Q: What does PET-OMat-S (machine-learned potential) give for ordered CdSe0.5S0.25Te0.25 (#1) (P1-ordered, unlike-pair fraction 80%)?
A: The ΔE_f is -0.57 eV per atom.

Q: What does SCAN+rVV10 give for HfZrPtTe6 (hafnium zirconium platinum telluride) (#8) (remark: doubtful: it includes the strain energy of another functional's geometry)?
A: The ΔE_f is -0.73 eV per atom.

Q: What does MACE-MPA-0 (machine-learned potential) give for Mg3Pb3Se2Te4 (#156)?
A: The ΔE_f is -0.66 eV per atom.

In experiments on ScP (Fm-3m), the formation enthalpy is -343 kJ/mol (298 K, Knudsen effusion at 1767-2209 K).
Task: estimate the PET-OMAD-S (machine-learned potential) result for scandium phosphide (#187).
Answer: ΔE_f -1.20 eV per atom

Task: estimate the GGA-PBEsol result for AgCuHgPbS4 (I-4).
Answer: ΔE_f -0.20 eV per atom

Task: estimate the r2SCAN+D3(BJ) result for NbW2S2Se4 (#156).
Answer: ΔE_f -0.83 eV per atom

Q: What does SOGGA give for ordered Cd0.125Hg0.375Zn0.5Se (#156)?
A: The ΔE_f is -0.41 eV per atom.

Task: estimate the GGA-PBEsol result for zirconium germanate (#14).
Answer: ΔE_f -2.57 eV per atom

Task: estimate the AM05 result for BaAl2SnO6 (barium aluminum tin oxide) (#123).
Answer: ΔE_f -2.40 eV per atom

Task: estimate the r2SCAN+rVV10 result for TaSiC2 (#160).
Answer: ΔE_f 0.34 eV per atom

Task: estimate the PET-OMAD-S (machine-learned potential) result for intermetallic Pd4AuIn (#12).
Answer: ΔE_f -0.33 eV per atom

Experimentally, GaS (P63/mmc) has a formation enthalpy of -210 kJ/mol, or -1.088 eV/atom (298 K).
Q: What does GGA-PBEsol give for gallium(II) sulfide (#58) (input structure in space group 58, Pnnm)?
A: The ΔE_f is -0.60 eV per atom.

Task: estimate the GGA-PBEsol result for Ag3CuAl4Te8 (P-4).
Answer: ΔE_f -0.29 eV per atom

Q: What does r2SCAN meta-GGA give for intermetallic LuNiIn2 (#63)?
A: The ΔE_f is -0.48 eV per atom.

Task: estimate the r2SCAN+D4 result for Ba2AuP (barium gold phosphide) (#160).
Answer: ΔE_f -1.00 eV per atom

Q: What does PET-OMat-S (machine-learned potential) give for intermetallic Rh3CuZn4 (#63)?
A: The ΔE_f is -0.36 eV per atom.